Simulation summary

Formula & Space group & Case & experimental value & Method & Remark & Result \\
\hline
GePt2Si3Ti2 & Pm & - & - & r2SCAN+rVV10 & - & density of states within about 0.2 eV of the Fermi level 0.563 states/eV per atom \\
ThSi & P63/mmc & -3% uniaxial strain along [0001] & - & GGA-PBEsol & doubtful & density of states within about 0.2 eV of the Fermi level 0.448 states/eV per atom; energy relative to the unstrained cell 17.34 meV/atom \\
CoNiSi4 & P4/mmm & - & - & WC+SOC & - & density of states within about 0.2 eV of the Fermi level 0.188 states/eV per atom \\
Ag & Fm-3m & - & shear modulus 30.3 GPa (fcc), Young's modulus 80 GPa (bulk), C11 124 GPa (single crystal, 300 K), C12 90 GPa (fcc, single crystal) & revPBE & - & density of states within about 0.2 eV of the Fermi level 0.281 states/eV per atom; mean Fermi velocity 13.79 10⁵ m/s; shear modulus (Hill average) 24.69 GPa; Young's modulus (Hill average) 67.07 GPa; elastic constant C11 96.50 GPa; elastic constant C12 69.78 GPa \\
Cu2GeSiSr2 & Pmm2 & - & - & GGA-PBE & - & density of states within about 0.2 eV of the Fermi level 0.569 states/eV per atom \\
half-Heusler MnPtSn & - & - & ordered moment 3.52 μB (cubic half-Heusler, for Mn, 2 K, powder neutron diffraction) & r²SCAN & - & density of states within about 0.2 eV of the Fermi level 0.545 states/eV per atom; mean Fermi velocity 6.808 10⁵ m/s; spin polarisation near the Fermi level -22.74 %; largest spin moment on one atom 4.083 μB \\
CoI2 & P-3m1 & - & - & rev-vdW-DF2 & - & density of states within about 0.2 eV of the Fermi level 0.855 states/eV per atom; mean Fermi velocity 2.368 10⁵ m/s; spin polarisation near the Fermi level 98.05 %; shear modulus (Hill average) 13.43 GPa; Young's modulus (Hill average) 34.99 GPa; elastic constant C11 82.64 GPa \\
CoGeNiSi & Pmm2 & -3% biaxial strain parallel to (100) & - & rev-vdW-DF2 & doubtful: it relaxed to a cell whose proportions differ from the given one's by over 8% & density of states within about 0.2 eV of the Fermi level 0.580 states/eV per atom; mean Fermi velocity 2.964 10⁵ m/s; energy relative to the unstrained cell 12.14 meV/atom; mean in-plane stress, positive in tension -5.456 GPa \\
In2Te3 & R-3m & - & - & LDA (VWN) & - & density of states within about 0.2 eV of the Fermi level 0.307 states/eV per atom \\
FeS & P63mc & - & - & LDA (VWN) & doubtful & density of states within about 0.2 eV of the Fermi level 1.046 states/eV per atom; mean Fermi velocity 2.667 10⁵ m/s \\
NbTaV & Imma & - & - & rSCAN & - & density of states within about 0.2 eV of the Fermi level 0.905 states/eV per atom \\
half-Heusler BiCuMg & F-43m & - & - & revPBE & - & density of states within about 0.2 eV of the Fermi level 0.191 states/eV per atom; mean Fermi velocity 7.696 10⁵ m/s \\
AsCd3P & P-6m2 & - & - & GGA-PBEsol & - & density of states within about 0.2 eV of the Fermi level 0.097 states/eV per atom \\
AgIn & P-3m1 & +3% biaxial strain parallel to (0001) & - & AM05 & doubtful: the k-mesh, or the interpolation on it, may be too coarse & density of states within about 0.2 eV of the Fermi level 0.362 states/eV per atom; mean Fermi velocity 9.503 10⁵ m/s \\
GeNi4Si3 & R3 & +1.2% biaxial strain parallel to (0001) & - & r²SCAN & - & density of states within about 0.2 eV of the Fermi level 0.326 states/eV per atom; energy relative to the unstrained cell 2.651 meV/atom; mean in-plane stress, positive in tension 2.996 GPa \\
C3Mo2Ti2 & R3m & +2% biaxial strain parallel to (0001) & - & GGA-PBEsol & - & density of states within about 0.2 eV of the Fermi level 0.582 states/eV per atom; energy relative to the unstrained cell 14.45 meV/atom; mean in-plane stress, positive in tension 10.06 GPa \\